Calculated properties

cubic Cr₁₂Pd₃Rh in Fm-3
functional: DFT (PBEsol)
average volume per atom: 12.1 Å3/atom

tetragonal ZrPd₂In in P4/mmm
functional: DFT-LDA
remark: doubtful: it includes the strain energy of another functional's geometry
formation energy from the elements: -0.61 eV atom⁻¹

TiMo3Se7Te in P1, neutral O interstitial, 24-atom cell
functional: SOGGA11
density of electronic states g(E) within roughly 0.4 eV on either side of the Fermi level: 0.187 states/eV per atom

CaMgIn in P-62m
functional: SG4
remark: doubtful
density of electronic states g(E) within roughly 0.2 eV on either side of the Fermi level: 0.553 states/eV per atom

Ta2NbGe2 in P4/mbm, (100) surface, 10.2 Å film
functional: r2SCAN meta-GGA
WF: 4.47 eV

cubic Mg₂RhAu in Fm-3m
functional: PET-OMAD-S (machine-learned potential)
average volume per atom: 15.6 Å3/atom

orthorhombic RuPt₄NiGe₄ in Amm2
functional: r2SCAN meta-GGA
lattice constant a: 7.400 angstrom
b-axis length: 3.399 angstrom
lattice constant c: 12.28 angstrom

orthorhombic CrRu₂ (100) in Pnma, t_film = 7.7 Å
functional: r2SCAN meta-GGA
WF: 4.39 eV

tetragonal CoAl₂S₄ in I4₁/amd, Hg_Al center, 1/8 substitution
functional: r2SCAN meta-GGA
remark: not the ground state
substitution energy E_sub: 4.11 eV

trigonal Ta₄V₂C₃ in P3m1, Mn_Ta center (site 3 of 4), 1/16 substitution
functional: PET-OMat-S (machine-learned potential)
substitution energy E_sub: 1.14 eV

orthorhombic Ag₂CrGaF₈ (010) in Cmmm, t_film = 11.4 Å
functional: DFT (PBEsol)
surface energy: 0.08 J/m^2

hexagonal Ca₂PdCuP₂ in P-6m2, Mg_Ca center, 1/18 substitution
functional: optB88-vdW
remark: doubtful: it includes the strain energy of another functional's geometry
substitution energy E_sub: 1.66 eV

ZnO2 in Pa-3, Cd substituting for Zn, 1 in 16
functional: rev-vdW-DF2
theoretical largest energy gap near the Fermi level: 2.308 eV
theoretical energy gap between occupied and unoccupied states: 2.308 eV
observed: ZnO2 (Pa-3): band gap = 4.6 eV (nanostructure, optical absorption)

rock salt TiC, Co_Ti center, 1/16 substitution
functional: MACE-MPA-0 (machine-learned potential)
substitution energy E_sub: 3.67 eV

CsCl-type NiAl, Ag_Ni center, 1/16 substitution
functional: AM05
substitution energy E_sub: 1.60 eV

orthorhombic YRhPt in Imma
functional: BEEF-vdW
density of electronic states g(E) within roughly 0.4 eV on either side of the Fermi level: 0.752 states/eV per atom

trigonal LiBa₃Nb₂O₉ in P-3m1, Li_Ba⁰ center (site 1 of 2), 45-atom supercell, referenced to the pure elements
functional: DFT (PBEsol)
energy of formation: 5.03 eV

monoclinic Hg₄TeSO₈ in P2, ultrathin sheet, 1 ML
functional: DFT-LDA
electron affinity χ: 4.90 eV

tetragonal Y₄SiGeS₂ (100) in I-4m2, t_film = 5.6 Å
functional: r2SCAN meta-GGA
density of electronic states g(E) within roughly 0.2 eV on either side of the Fermi level: 0.050 states/eV per atom

monoclinic SnSi₅N₈ in Pm, In_Si center (site 5 of 5), 1/10 substitution
functional: LMBJ
M_tot per cell: 1 μB
largest single-site spin moment (m_max): 0.568 μB

Zr2PdGe2 in C2/m, neutral Ge vacancy (next to 1 Ge, 3 Pd and 5 Zr), 30-atom cell, from the pure elements
functional: DFT (PBEsol)
energy of formation: 2.01 eV

tetragonal EuPtGe₃ in I4mm
functional: DFT (PBEsol)
average volume per atom: 19.6 Å3/atom
observed: volume = 20.05 Å³/atom (293 K, diffraction)

tetragonal SrRu₂GeP in I4mm, Geᵢ⁰ center, 25-atom supercell, referenced to the pure elements
functional: optB88-vdW
remark: doubtful: it includes the strain energy of another functional's geometry
energy of formation: 3.48 eV

tetragonal LaRhNiSi₂ in P4/nmm
functional: DFT (PBEsol)
formation energy from the elements: -0.99 eV atom⁻¹